Computed values

- CrDy$_{3}$O$_{6}$ (space group R$\bar{3}$): r²SCAN+U thermal-conductivity-weighted median phonon mean free path Λ$_{50}$ at room temperature (Boltzmann transport, r2SCAN with Hubbard U) 165.8 nm, four-phonon contribution to the total scattering rate of heat-carrying phonons at room temperature (BTE, r2SCAN+U) 2.0 %, fraction of bulk lattice thermal conductivity retained at a grain size of 50 nm (300 K, r2SCAN+U) 32.7 %
- K2Sn2O3 (space group I213): r²SCAN+rVV10 r2SCAN phonon thermal conductivity in the a direction at room temperature from Boltzmann transport theory 1.51 W/(m K), r2SCAN lattice thermal conductivity κ$_{L}$ in the b direction at room temperature from the phonon Boltzmann equation 1.51 W/(m K), c-axis phonon thermal conductivity κ$_{ph}$ at room temperature (Boltzmann transport equation, r²SCAN meta-GGA) 1.51 W/(m K), phonon MFP at 50% of cumulative κ$_{L}$ at room temperature from the Boltzmann transport equation with r2SCAN 25.9 nm, κ$_{L}$ (avg., isotopically pure, 300 K, r2SCAN-BTE) 1.51 W/(m K), four-phonon scattering rate of heat-carrying phonons normalized to their total rate at room temperature (Boltzmann equation, r2SCAN functional) 11.0 %
- A7 P (space group R$\bar{3}$m): r2SCAN phonon-limited resistivity at room temperature along the most conductive direction (r2SCAN, with any spin-orbit correction) 37.14 μΩ-cm
- Ir$_{5}$HfHo$_{4}$ (space group P4/mmm): r2SCAN incompressibility 159 GPa
- Sr$_{2}$CoB$_{2}$O$_{6}$ (space group C2/m): r²SCAN+U elastic shear modulus 49 GPa, Young's modulus 129 GPa
- Nb$_{2}$O$_{5}$ (space group Cmmm): r2SCAN mean atomic volume 13.8 A^3/atom [measured: Nb2O5 (C2/c): volume = 11.91 Å³/atom (diffraction)]
- MoTiB (space group Cmcm): r2SCAN mean atomic volume 12.2 A^3/atom
- SnMnLiO$_{4}$ (space group Imma): r²SCAN+U incompressibility 111 GPa
- NiY$_{2}$BaO$_{5}$ (space group Immm): r2SCAN (remark: without scattering by spins) r2SCAN phonon thermal conductivity in the a direction at room temperature from Boltzmann transport theory 4.17 W/(m K), r2SCAN lattice thermal conductivity κ$_{L}$ in the b direction at room temperature from the phonon Boltzmann equation 3.44 W/(m K), c-axis phonon thermal conductivity κ$_{ph}$ at room temperature (Boltzmann transport equation, r²SCAN meta-GGA) 2.71 W/(m K), κ$_{L}$ (avg., isotopically pure, 300 K, r2SCAN-BTE) 3.45 W/(m K), maximum over directions of the r2SCAN lattice thermal conductivity (LTC) at room temperature 4.17 W/(m K)
- FeCaTeO$_{6}$ (space group C2): r²SCAN+U incompressibility 106 GPa
- BiHf (space group Cmcm), gap: HSE06: r²SCAN, with independent particles film thickness required to reach an optical density of 3 at 193 nm 40 nm, film RI at 193 nm 1.47, film k at 193 nm 2.68
- CaSr$_{2}$SbO$_{6}$ (space group P2$_{1}$/c): r2SCAN density ρ 5.02 g/cm³, decomposition energy ΔE$_{d}$ (compound minus competing phases) 45 meV atom⁻¹, energy of cohesion 5.05 eV atom⁻¹, total DOS at the Fermi energy 0.44 per eV per atom
- HgRh$_{2}$Th$_{2}$ (space group P4/mbm): rev-vdW-DF2 ΔE$_{f}$ -0.81 eV atom⁻¹
- SnK$_{2}$Se$_{3}$ (space group P$\bar{1}$): r²SCAN's bands fitted to HSE06's (with spin-orbit coupling) E$_{g}$ of the adopted band structure in HSE06 with spin-orbit interaction 2.55 eV
- Ga3AlO6 (space group P-1): r²SCAN with independent particles and HSE06's gap, at long wavelengths long-wavelength birefringence in the independent-particle approximation 0.018, static refractive index in the independent-particle approximation 1.82
- AlGa$_{3}$N$_{4}$ (space group Pm): r2SCAN ΔE$_{f}$ -0.88 eV atom⁻¹